Simulation summary

When diamond cubic Si (space group Fd-3m) is calculated with HSE06+D3, the elastic stiffness constant C33 is 173 GPa, the elastic stiffness constant C44 is 84.0 GPa and the elastic stiffness constant C66 is 84.0 GPa. Experiment gives it a C33 of 166.1 GPa (single crystal, sample axes, axes 1 and 2 not cube axes, laser ultrasonics group velocity) and a C44 of 79.62 GPa (diamond, 298 K, p-type, 410 ohm cm, ultrasound). We ran revPBE on α-Zr (space group P6₃/mmc, #194) and found that its mean atomic volume is 24 Å³ per atom. As measured, it has a volume of 23.28 Å³/atom (diffraction).